DFT results

[DFT-HSE06] W2N in P63/mmc, +1.5% biaxial strain in the (10-10) plane: theoretical bandgap = 0.00 eV
[HISS] HfNb2Au in P4/mmm: electronic density of states near the Fermi level (within about 0.2 eV) = 0.665 states/eV per atom
[DFT-r2SCAN] Hf4PtPd in P4/mmm, uniaxially strained by +2.4% along [001], zero transverse strain: mean NN distance = 2.894 Å, shortest Pd–neighbor distance in the first coordination shell = 2.905 Å, longest Pd–neighbour distance in the first coordination sphere = 2.905 Å
[MS1] TiSi3C4 in Pmm2, (001) in-plane biaxial strain of +0.5%: energy difference ΔE with respect to the unstrained lattice = 0.571 meV/atom, mean biaxial stress (tension positive) = 1.730 GPa
[DFT-HSE06] AlBP2 in R3m, sheared by +2.4% between the [1-100] and [0001] axes: theoretical bandgap = 1.23 eV
[MACE-MPA-0 (machine-learned potential)] Ti3Cu4Ge2 in P-62m: K0 = 138 GPa
[OFR2] Mg2CdZn2S5 in I-4m2: hole conductivity effective mass (directional harmonic mean) = 0.600 m0
[BEEF-vdW] SrMg4Sc in F-43m, uniaxial strain ε = +2.4% along [110]: electronic density of states near the Fermi level (within about 0.2 eV) = 0.878 states/eV per atom, energy difference ΔE with respect to the unstrained lattice = 2.611 meV/atom, stress along the uniaxial loading direction (positive for tension) = 1.204 GPa
[r²SCAN-L] B8 aluminum arsenide, (0001) in-plane biaxial strain of -1.2%: atomic volume = 17.9 Å³ per atom; vs expt.: unstrained AlAs (F-43m): volume = 22.67 Å³/atom (diffraction)
[DFT-PBEsol] MgIr2Sn2 in P-3m1, (11-20) in-plane biaxial strain of +1.5%, no out-of-plane cell relaxation (remark: without LO-TO splitting): highest Γ-point phonon frequency = 288 cm⁻¹
[DFT-PBEsol] Nb2Mn3Sn in R-3m: K0 = 208 GPa
[r²SCAN+SOC] AgGa2S3I in Cm: atomic volume = 24.7 Å³ per atom
[DFT-PBEsol] Ni7Cu in Fm-3m, lattice fixed to that of Ni7Ag: magnetic moment = 0.49 μ_B/atom
[DFT-r2SCAN] Y3Ag2In in P4/mmm: electronic density of states near the Fermi level (within about 0.2 eV) = 0.663 states/eV per atom, direction-averaged Drude plasma frequency = 3.757 eV, unscreened plasma energy in the basal plane = 3.915 eV, unscreened plasma frequency along c = 3.421 eV, orientation-averaged ρλ product = 16.29 10⁻¹⁶ Ω m², basal-plane ρλ = 15.35 10⁻¹⁶ Ω m²
[DFT-PBEsol] scheelite-type barium molybdate in I4_1/a: atomic volume = 16.3 Å³ per atom; vs expt.: volume = 16.67 Å³/atom (298 K, diffraction)
[DFT-PBEsol] Ag5Cu4 in I4/mmm: electronic density of states near the Fermi level (within about 0.2 eV) = 0.271 states/eV per atom
[PET-OMat-S (machine-learned potential)] CoPd2Ni3As3 in Amm2: E_form = -0.26 eV atom⁻¹
[DFT-PBEsol] In5AlP4As2 in P3m1: elastic constant C44 = 24.92 GPa, Poisson's ratio (Voigt–Reuss–Hill average) = 0.286, HV (empirical estimate) = 4.432 GPa, speed of sound (longitudinal, polycrystalline) = 4.556 km/s, polycrystalline transverse sound velocity = 2.496 km/s, Debye temperature derived from elastic moduli = 280.8 K
[DFT-r2SCAN] ZnTl2SiSe4 in I-42m: atomic volume = 26.3 Å³ per atom
[DFT-PBEsol] LaTaAsO in P4/nmm: electronic density of states near the Fermi level (within about 0.2 eV) = 0.461 states/eV per atom, Voigt–Reuss–Hill shear modulus = 44.06 GPa, Young's modulus E in the Hill approximation = 116.1 GPa, elastic constant C11 = 157.2 GPa, elastic constant C12 = 131.9 GPa, elastic constant C13 = 66.15 GPa
[DFT-r2SCAN] K2ZrTeO6 in Fm-3m: low-frequency dielectric constant = 17.4
[DFT-HSE06] ScCo2BSi in Fmm2: atomic volume = 11.5 Å³ per atom
[MS2] zinc-blende SiGe: theoretical lowest direct bandgap = 2.526 eV
[DFT-HSE06] LiAgB2S4 in I-4: softest optical mode frequency at q = 0 (negative if unstable) = 88.20 cm⁻¹